Computed values

Q: What does DFT-r2SCAN give for RbLaTc₂O₆ (Fm3̄m, No. 225)?
A: The largest atomic moment is 1.43 μB, the magnetisation is 0.00 T and the lead of parallel spins over the best other order is -426 meV per magnetic atom.

Task: estimate the HSEsol result for La₂BrCl₂ (P3̄m1, No. 164).
Answer: magnetic moment 0.00 μB per atom

Task: estimate the DFT-r2SCAN result for Mn₂(OH)₃I (P2₁/m, No. 11).
Answer: density 3.67 g/cm³, energy above competing phases -6 meV/atom and cohesive energy 3.92 eV/atom

Task: estimate the r²SCAN+U result for SrV2F6 (P-31m).
Answer: formation energy -3.39 eV per atom

Task: estimate the DFT-PBE result for CdVO3 (Pnma).
Answer: magnetic moment 0.20 μB per atom
When CdVO3 (Pnma) is measured, the net moment is 0.2 μB/atom (roughly, at 2 K, by SQUID magnetometry, on a polycrystal).

Task: estimate the DFT-r2SCAN result for CaAuZn (Pnma, No. 62).
Answer: volume 21.1 Å³ per atom

Q: What does DFT-r2SCAN give for GdHfAl6 (I4mm)?
A: The largest atomic moment is 7.12 μB, the magnetisation is 0.00 T, the size of the spin polarisation at Fermi level is 0.0 % and the lead of parallel spins over the best other order is -20 meV per magnetic atom.

Task: estimate the DFT-r2SCAN result for Th2CBiN (Cmme).
Answer: density 9.72 g/cm³, energy above competing phases 260 meV/atom, cohesive energy 6.22 eV/atom and states at Fermi level 0.53 per eV per atom

Q: What does DFT-r2SCAN give for Sr₂NiRuO₆ (Fm3̄m, No. 225)?
A: The largest atomic moment is 1.50 μB, the magnetisation is 0.39 T, the size of the spin polarisation at Fermi level is 100 % and the lead of parallel spins over the best other order is 23 meV per magnetic atom.

Q: What does DFT-PBE give for YAu4In (F-43m)?
A: The volume is 20.7 Å³ per atom.

Task: estimate the DFT-r2SCAN result for sodium diselenide (NaSe) (Amm2, No. 38).
Answer: volume 26.0 Å³ per atom

Q: What does DFT-r2SCAN give for Li4BaI5 (P4/nmm)?
A: The formation energy is -1.38 eV per atom.

Q: What does r²SCAN+rVV10 give for YGeSi (Cmcm)?
A: The theoretical band gap is 0.00 eV.

Task: estimate the r²SCAN+rVV10 result for GdIBr (P3̄m1, No. 164).
Answer: largest atomic moment 7.35 μB, magnetisation 0.00 T and lead of parallel spins over the best other order -2 meV per magnetic atom

Task: estimate the r²SCAN+rVV10 result for Ag₂HgO₂ (P4₃2₁2, No. 96).
Answer: magnetic moment 0.00 μB per atom

Task: estimate the DFT-r2SCAN result for ScHf2V3Al3 (R-3m).
Answer: volume 17.3 Å³ per atom